La<sub>2</sub>Au<sub>4</sub>Zn<sub>2</sub>GaSn (C222) was studied in optB88-vdW, where its theoretical band gap equals 0.00 eV.
BaPtSe6 (P-1) was studied in DFT (PBEsol), where its lattice constant a equals 5.787 Å, its lattice constant b equals 6.083 Å, its lattice constant c equals 7.779 Å, its density equals 5.225 g/cm³ and its mean distance to the nearest neighbour equals 2.519 Å.
Within HSE06 hybrid DFT, MgZn<sub>2</sub>CdTe<sub>2</sub>Se<sub>2</sub> (Pm) is found to have a density of 4.971 g/cm³, a mean distance to the nearest neighbour of 2.578 Å, a lattice constant a of 7.498 Å, a lattice constant b of 4.303 Å, a lattice constant c of 7.501 Å and a β of the conventional cell of 110.0 °.
Within DFT (PBEsol), WRuNi<sub>2</sub> (P4/mmm) is found to have a transverse speed of sound in a polycrystal of 3.200 km/s and an elastic Debye temperature of 460.0 K.
Within DFT (PBEsol), NaLuPo<sub>2</sub> (R-3m) (remark: without LO-TO splitting) is found to have a top optical phonon of 148 cm-1.
Within HSE06 hybrid DFT, ScGaN2 (Cm) is found to have a shortest distance from Sc to its first shell of neighbours of 2.046 Å and a longest distance from Sc to its first shell of neighbours of 2.187 Å.
Within revTPSS, MgCN2 (R-3m) is found to have a volume of 11.0 Å³/atom.
Within LAK, ScCu<sub>2</sub>Si<sub>2</sub> (Fmmm) is found to have a theoretical band gap of 0.00 eV.
TaMoPtNi (Pmmm) was studied in DFT (PBEsol), where its Poisson's ratio (Hill average) equals 0.308, its longitudinal speed of sound in a polycrystal equals 5.229 km/s, its transverse speed of sound in a polycrystal equals 2.753 km/s and its elastic Debye temperature equals 376.8 K.
Within r2SCAN meta-GGA, CuAl2Se3I (Cm) is found to have a static permittivity of 7.7.
Within DFT (PBEsol), Cs<sub>2</sub>SrSnCl<sub>6</sub> (Fm-3m) (remark: without LO-TO splitting) is found to have a top optical phonon of 266 cm-1.
VFeSb (P6<sub>3</sub>/mmc) was studied in PBEsol+SOC (remark: doubtful), where its net moment equals 0.18 μB/atom.
Within DFT (PBEsol), CaSi2Al2 (P4/nmm) (on the lattice of CaGa2Al2) is found to have a density of states within about 0.2 eV of the Fermi level of 0.528 states/eV per atom.
Within DFT (PBEsol), Ca2Pt2CoNiP4 (C222) is found to have a theoretical band gap of 0.00 eV.
Within DFT (PBEsol), V<sub>2</sub>TiSiC<sub>4</sub> (P3m1) is found to have an energy of formation of 0.02 eV/atom.
Ti<sub>2</sub>CrN (P-3m1) (using the Hf<sub>2</sub>CrN cell parameters) was studied in PBEsol+DMFT, where its largest lasting moment of a d shell in the paramagnet equals 4.417 μB and its largest instantaneous moment of a d shell equals 4.501 μB.
TaNb<sub>4</sub>Mo (Cmmm) (+2% uniaxial strain parallel to [100]) was studied in rVV10, where its density of states within about 0.2 eV of the Fermi level equals 1.325 states/eV per atom, its energy relative to the unstrained cell equals 4.005 meV/atom and its uniaxial stress, positive in tension equals 3.413 GPa.
Within DFT (PBEsol), LaScRh (P4/nmm) is found to have an energy of formation of -0.59 eV/atom.
Within r2SCAN meta-GGA, CsKPdGe2 (P-6m2, #187) is found to have a volume of 42.4 Å³/atom.
Within PET-OMat-S (machine-learned potential), Sc<sub>3</sub>Zr<sub>2</sub>TiCo<sub>6</sub> (Cmmm) ((001)-plane biaxial strain: -2.4%) (remark: without LO-TO splitting) is found to have a top optical phonon of 270 cm-1.
V<sub>2</sub>MoO<sub>8</sub> (Cmm2) (uniaxial ε_[010] = -2.25%, ε<sub>⊥</sub> = 0) was studied in DFT (PBEsol), where its lowest optical phonon at the zone centre (negative if imaginary) equals -164.8 cm⁻¹.
Y<sub>2</sub>AuPd (Fm-3m) (using the Y<sub>2</sub>RhPd cell parameters) was studied in r2SCAN meta-GGA, where its theoretical band gap equals 0.00 eV.
Within DFT (PBEsol), Zn<sub>2</sub>Sn<sub>2</sub>As<sub>3</sub>Sb (C2) (biaxially strained by -2.4% in the (001) plane, cell otherwise fixed) is found to have an energy relative to the unstrained cell of 13.39 meV/atom and a mean in-plane stress, positive in tension of -3.560 GPa.
nickel monoaluminide (Imma) was studied in PET-MAD-S 1.6 (machine-learned potential), where its volume equals 11.8 Å³/atom. Measurements on NiAl (Pm-3m) find a volume of 11.96 Å³/atom (diffraction).